Calculated properties

[DFT-PBEsol] K2SeBr6 (Fm-3m), -1% biaxial strain in the (001) plane: theoretical energy gap = 1.40 eV
[DFT-PBEsol] carbon, atomically thin sheet, +4.8% in-plane uniaxial strain perpendicular to the shortest lattice vector: theoretical energy gap = 0.00 eV
[r²SCAN+rVV10] CoAg2Sb (Fm-3m, #225) (remark: not the ground state): theoretical energy gap = 0.00 eV
[DFT (LDA)] Pb3ZnO4 (P4mm, #99): theoretical energy gap = 1.51 eV
[DFT (LDA)] Al2B4N3As3 (Amm2): theoretical energy gap = 0.49 eV
[HSEsol] enargite-type copper selenophosphate, +1% isotropic strain within the (100) plane: theoretical energy gap = 1.03 eV; vs experimental value: unstrained Cu3PSe4 (Pmn21): band gap = 1.4 eV (powder, 295 K, diffuse reflectance)
[DFT (LDA)] CdSnO2 (P4mm, #99), in the SnZnO2 lattice: theoretical energy gap = 0.36 eV
[WC] rhombohedral antimony, ε_[1-100] = -0.75%, uniaxial: theoretical energy gap = 0.00 eV; vs experimental value: unstrained Sb (amorphous): band gap = 0.1 eV
[DFT (r2SCAN)] MgZnSi2O6 (Cm): theoretical energy gap = 2.45 eV
[DFT (LDA)] strontium digermanide (I4/mmm, #139): theoretical energy gap = 0.00 eV
[PBE+D3] LiCuIn2Se4 (I-4), -1.2% biaxial strain in the (001) plane: theoretical energy gap = 0.39 eV; vs experimental value: unstrained LiCuIn2Se4 (alloy, I-42d): band gap = 1.5 eV
[HSE06@PBE] LaKSiS4 (P2_1/m, #11): theoretical energy gap = 3.80 eV